First-principles data

| crystal | space group | case | functional | remark | result | measured |
|---|---|---|---|---|---|---|
| Sc3In3Ga2N8 | C2/m | neutral In vacancy (site 1 of 2), 48-atom cell | PBEsol | doubtful: the moment doesn't fit the electron count, so bands are partly filled on this k-mesh | computed largest energy gap near the Fermi level 1.296 eV; computed energy gap between occupied and unoccupied states 0.000 eV | - |
| monoclinic Mg<sub>4</sub>CdZnO<sub>6</sub> | C2/m, monoclinic | - | BLYP | - | computed largest energy gap near the Fermi level 2.730 eV; computed energy gap between occupied and unoccupied states 2.730 eV | - |
| monoclinic InGa<sub>4</sub>AlAs<sub>6</sub> | Pm, monoclinic | - | r2SCAN+D3(BJ) | - | computed largest energy gap near the Fermi level 0.901 eV; computed energy gap between occupied and unoccupied states 0.901 eV | - |
| trigonal Ba<sub>3</sub>CaGe<sub>2</sub>O<sub>8</sub> | P-3m1, trigonal | chlorine dopant on an oxygen site (2-fold site), site fraction 1/16 | HSE06 | - | computed largest energy gap near the Fermi level 2.645 eV; computed energy gap between occupied and unoccupied states 1.757 eV; total spin magnetic moment of the cell 1 μB; maximum spin magnetic moment on a single atom 0.307 μB | - |
| stillwellite-type LaBSiO<sub>5</sub> | P3<sub>1</sub>, trigonal | - | SG4 | doubtful: this method may have relaxed the cell to another structure than the given one | computed largest energy gap near the Fermi level 4.804 eV; computed energy gap between occupied and unoccupied states 4.804 eV | - |
| CaGeO<sub>3</sub> perovskite | Pnma, orthorhombic | zinc dopant on a calcium site, site fraction 1/8 | HSE06 | - | computed largest energy gap near the Fermi level 3.936 eV; computed energy gap between occupied and unoccupied states 3.936 eV | - |
| monoclinic SrSnGeO<sub>5</sub> | C2/c, monoclinic | bismuth dopant on a germanium site, site fraction 1/4 | r2SCAN+rVV10 | doubtful | computed largest energy gap near the Fermi level 1.021 eV | - |
| monoclinic ZnN<sub>6</sub> | C2, monoclinic | fluorine dopant on a nitrogen site (site 4 of 8), F doping level: 2.78% | HSE06 | - | computed largest energy gap near the Fermi level 3.151 eV; computed energy gap between occupied and unoccupied states 3.151 eV; total spin magnetic moment of the cell 2 μB; maximum spin magnetic moment on a single atom 0.608 μB | - |
| monoclinic MgZn<sub>3</sub>Se<sub>2</sub>Te<sub>2</sub> | Cm, monoclinic | phosphorus dopant on a tellurium site (next to 2 Mg and 2 Zn), P doping level: 25% | r2SCAN-L | - | computed largest energy gap near the Fermi level 0.971 eV; computed energy gap between occupied and unoccupied states 0.000 eV | - |
| monoclinic InGa<sub>3</sub>Al<sub>2</sub>Sb<sub>6</sub> | C2, monoclinic | neutral aluminum-on-gallium antisite defect (site 2 of 3), periodic cell with 36 atoms | PBEsol | - | computed largest energy gap near the Fermi level 0.376 eV; computed energy gap between occupied and unoccupied states 0.376 eV | - |
| pyrite-type SiN<sub>2</sub> | - | tin dopant on a silicon site, site fraction 1/16 | DSH | - | computed largest energy gap near the Fermi level 6.979 eV; computed energy gap between occupied and unoccupied states 6.979 eV | - |
| orthorhombic CdSnGeO<sub>4</sub> | Pmc2<sub>1</sub>, orthorhombic | aluminum dopant on a germanium site, site fraction 1/4 | HSE06 | - | computed largest energy gap near the Fermi level 1.194 eV; computed energy gap between occupied and unoccupied states 0.000 eV | - |
| monoclinic SnGe<sub>6</sub>Se<sub>3</sub>Te<sub>4</sub> | Cm, monoclinic | neutral hydrogen in an interstitial position, periodic cell with 56 atoms | HSE06 | - | computed largest energy gap near the Fermi level 0.711 eV; computed energy gap between occupied and unoccupied states 0.000 eV | - |
| orthorhombic CaF<sub>2</sub> | Pnma, orthorhombic | barium dopant on a calcium site, Ba doping level: 25% | PBEsol | - | computed largest energy gap near the Fermi level 7.020 eV; computed energy gap between occupied and unoccupied states 7.020 eV | undoped CaF2 (Fm-3m): band gap = 12.0 eV (298 K) |
| triclinic CaCuW<sub>2</sub>O<sub>8</sub> | P-1, triclinic | fluorine dopant on an oxygen site (site 4 of 4), site fraction 1/32 | HSE06 | doubtful | computed largest energy gap near the Fermi level 2.439 eV | - |
| Li2SrSiO4 | I-42m | neutral Li vacancy, 32-atom cell | DD-r2SCANH | - | computed largest energy gap near the Fermi level 7.162 eV; computed energy gap between occupied and unoccupied states 1.030 eV; total spin magnetic moment of the cell 1 μB; maximum spin magnetic moment on a single atom 0.174 μB | - |
| orthorhombic SrGa<sub>2</sub>B<sub>2</sub>O<sub>7</sub> | Cmcm, orthorhombic | neutral oxygen vacancy (site 1 of 4), periodic cell with 48 atoms | DD-r2SCANH | - | computed largest energy gap near the Fermi level 6.845 eV; computed energy gap between occupied and unoccupied states 6.845 eV | - |
| half-Heusler ScRhTe | - | iridium dopant on a rhodium site, site fraction 1/8 | PBEsol | - | computed largest energy gap near the Fermi level 0.422 eV; computed energy gap between occupied and unoccupied states 0.422 eV | - |
| ilmenite CdSnO3 | R-3 | Lu substituting for Cd, 1 in 8 | HSE06 | - | computed largest energy gap near the Fermi level 2.702 eV; computed energy gap between occupied and unoccupied states 0.000 eV | undoped CdSnO3 (ilmenite, R-3): band gap = 3.07 eV |
| tetragonal Sr<sub>2</sub>ScO<sub>3</sub>Cl | P4/nmm, tetragonal | neutral copper in an interstitial position, periodic cell with 28 atoms | HSE06 | doubtful: a hybrid seldom loses a moment, so this one has probably kept a false state from its start | computed largest energy gap near the Fermi level 3.981 eV; computed energy gap between occupied and unoccupied states 0.000 eV; total spin magnetic moment of the cell 0.000 μB; maximum spin magnetic moment on a single atom 0.000 μB | - |
| tetragonal YNbO4 | I41/a | Ir substituting for Nb, 1 in 8 | GW (G0W0@PBEsol) | - | computed largest energy gap near the Fermi level 2.628 eV; computed energy gap between occupied and unoccupied states 2.628 eV | undoped YNbO4 (monoclinic fergusonite, C2/c): band gap = 4.56 eV (powder, 300 K, diffuse reflectance) |
| rhombohedral ScAgTe<sub>2</sub> | R3m, rhombohedral | - | r2SCAN | - | computed largest energy gap near the Fermi level 0.565 eV; computed energy gap between occupied and unoccupied states 0.565 eV | - |
| monoclinic ZrSe<sub>2</sub>Br<sub>2</sub> | C2/m, monoclinic | - | RS-DDH | - | computed largest energy gap near the Fermi level 2.376 eV; computed energy gap between occupied and unoccupied states 2.376 eV | - |
| tetragonal InPO<sub>4</sub> | I4<sub>1</sub>/amd, tetragonal | tin dopant on an indium site, site fraction 1/6 | DD-RSH-CAM | - | computed largest energy gap near the Fermi level 3.649 eV; computed energy gap between occupied and unoccupied states 0.000 eV | undoped InPO4 (Cmcm): band gap = 3.8 eV |
| tetragonal Al<sub>2</sub>AsSb | I-42d, tetragonal | gallium dopant on an aluminum site, Ga doping level: 12.5% | HSE06 | - | computed largest energy gap near the Fermi level 1.815 eV; computed energy gap between occupied and unoccupied states 1.815 eV | - |
| InAlPAs | R3m | Sn substituting for In (next to 4 As), 12.5% Sn | r2SCAN | - | computed largest energy gap near the Fermi level 0.934 eV; computed energy gap between occupied and unoccupied states 0.000 eV | - |
| monoclinic Pb<sub>4</sub>SeTe<sub>3</sub> | C2/m, monoclinic | - | HSE06 | - | computed largest energy gap near the Fermi level 0.945 eV; computed energy gap between occupied and unoccupied states 0.945 eV | - |
| HgZn2Te3 | C2 | neutral H interstitial, 24-atom cell | LDA | - | computed largest energy gap near the Fermi level 0.376 eV; computed energy gap between occupied and unoccupied states 0.000 eV | - |
| AlN | - | lithium dopant on an aluminum site, site fraction 1/36 | PBEsol | - | computed largest energy gap near the Fermi level 3.790 eV; computed energy gap between occupied and unoccupied states 0.000 eV | undoped AlN (wurtzite, P63mc): band gap = 6.23 eV |
| tetragonal LaVO<sub>4</sub> | I4<sub>1</sub>/amd, tetragonal | ruthenium dopant on a vanadium site, site fraction 1/6 | HSE06 | doubtful | computed largest energy gap near the Fermi level 1.913 eV | undoped LaVO4 (monoclinic monazite, P21/c): band gap = 3.5 eV (powder) |
| tetragonal LiLa<sub>2</sub>AuO<sub>2</sub>Se<sub>2</sub> | P-4m2, tetragonal | neutral selenium-on-gold antisite defect, periodic cell with 32 atoms | HSE06 | doubtful: the cells may differ in a second way, such as a distortion that only some of them made, so their differences needn't come from the stated change | computed largest energy gap near the Fermi level 1.722 eV; computed energy gap between occupied and unoccupied states 1.024 eV | - |
| monoclinic Mn<sub>2</sub>VPO<sub>7</sub> | Cm, monoclinic | - | RS-DDH | - | computed largest energy gap near the Fermi level 3.237 eV; computed energy gap between occupied and unoccupied states 3.237 eV; maximum spin magnetic moment on a single atom 4.579 μB | - |